At the Stillinger-Weber (force field) level, Hg<sub>2</sub>ZnCdSe<sub>3</sub>Te [Cm] shows a volume per atom of 28.0 Å^3/atom.
According to PBEsol, BaSrCuGe [R3m] has a volume per atom of 33.7 Å^3/atom.
According to SevenNet-0 (machine-learned potential), Ca<sub>5</sub>SrSSe<sub>3</sub>Te<sub>2</sub> [Cm] has a volume per atom of 29.1 Å^3/atom.
At the GFN1-xTB (tight binding) level, In3P2As [Pmm2] shows a volume per atom of 27.0 Å^3/atom.
At the PBEsol level, Cr<sub>2</sub>W<sub>4</sub>NbZrN<sub>4</sub> [I4mm] shows a volume per atom of 11.6 Å^3/atom.
At the PET-OMat-S (machine-learned potential) level, Cu<sub>2</sub>Y<sub>2</sub>O<sub>5</sub> [C2/m] shows a volume per atom of 12.4 Å^3/atom. As measured, Cu2Y2O5 (Pna21) has a volume of 13.07 Å³/atom (diffraction).
According to PBEsol, La6As2SbBiP2 [C2/m] has a volume per atom of 29.9 Å^3/atom.
According to r2SCAN, Th<sub>2</sub>NBiO [I-4m2] has a volume per atom of 21.7 Å^3/atom.
At the HSE06+D3 level, TaNaBr<sub>6</sub> [C2/m] shows a volume per atom of 32.7 Å^3/atom.
According to PET-OMat-S (machine-learned potential), AlTaN<sub>2</sub> [P3m1] has a volume per atom of 11.9 Å^3/atom.
At the PBEsol level, Y4CSn2 [I4/mmm] shows a volume per atom of 25.3 Å^3/atom.
According to r2SCAN, barium cuprate [P3<sub>1</sub>21] has a volume per atom of 16.2 Å^3/atom.
At the HSE06 level, Ge1 K2 Pb1 Se4 Sn1 [Cm] shows a volume per atom of 30.1 Å^3/atom.
At the PBEsol level, SnCuZr [Pnma] shows a volume per atom of 18.2 Å^3/atom.
At the MACE-MPA-0 (machine-learned potential) level, BaSr2Fe2SnO9 [P-3m1] shows a volume per atom of 13.0 Å^3/atom.
At the HISS level, Zr<sub>2</sub>B [C2/m] shows a volume per atom of 16.9 Å^3/atom.
According to SevenNet-l3i5 (machine-learned potential), RbInSeS [P2/m] has a volume per atom of 27.9 Å^3/atom.
According to MACE-MPA-0 (machine-learned potential), AlGa<sub>2</sub>LaMg [I-4m2] has a volume per atom of 21.6 Å^3/atom.
According to rVV10, ScAsS3 [P21/m] has a volume per atom of 22.0 Å^3/atom.
At the PBEsol level, Ga<sub>4</sub>Ni<sub>2</sub>CoCa [R-3m] shows a volume per atom of 15.3 Å^3/atom.
According to SevenNet-0 (machine-learned potential), zirconium silicate [Pmn2<sub>1</sub>] has a volume per atom of 11.4 Å^3/atom. Experiment gives ZrSiO4 (I41/amd) a volume of 10.86 Å³/atom (diffraction).
According to r2SCAN, red lead [Pbam] has a volume per atom of 17.0 Å^3/atom. Measurements on Pb3O4 (P42/mbc) find a volume of 18.20 Å³/atom (293 K, diffraction).
According to SevenNet-l3i5 (machine-learned potential), Sc<sub>6</sub>Y<sub>2</sub>SbAs<sub>7</sub> [Imm2] has a volume per atom of 22.4 Å^3/atom.
According to MACE-MPA-0 (machine-learned potential), LiPtLa<sub>2</sub>Mg<sub>4</sub> [Pm] has a volume per atom of 24.5 Å^3/atom.
According to r2SCAN, Ga<sub>5</sub>Ru<sub>6</sub>Ta [Cmmm] has a volume per atom of 13.9 Å^3/atom.
According to PBEsol, ZrRh5Al4 [P4/mmm] has a volume per atom of 13.9 Å^3/atom.
According to PBEsol, Ir4YBiO12 [C2/m] (remark: doubtful) has a volume per atom of 12.4 Å^3/atom.
At the r2SCAN level, PtVHf<sub>2</sub> [P4/mmm] shows a volume per atom of 17.6 Å^3/atom.
At the MACE-MPA-0 (machine-learned potential) level, NiPd<sub>2</sub>Sb<sub>6</sub> [P-31m] shows a volume per atom of 24.0 Å^3/atom.
At the MACE-MPA-0 (machine-learned potential) level, PtIr<sub>3</sub>Eu<sub>2</sub> [R-3m] shows a volume per atom of 18.9 Å^3/atom.
According to r2SCAN, TeSeO<sub>4</sub> [Ima2] has a volume per atom of 15.6 Å^3/atom. In the lab, TeSeO4 (P1) shows a volume of 15.14 Å³/atom (diffraction).
According to HISS, Co<sub>2</sub>VB<sub>4</sub> [Immm] has a volume per atom of 7.4 Å^3/atom.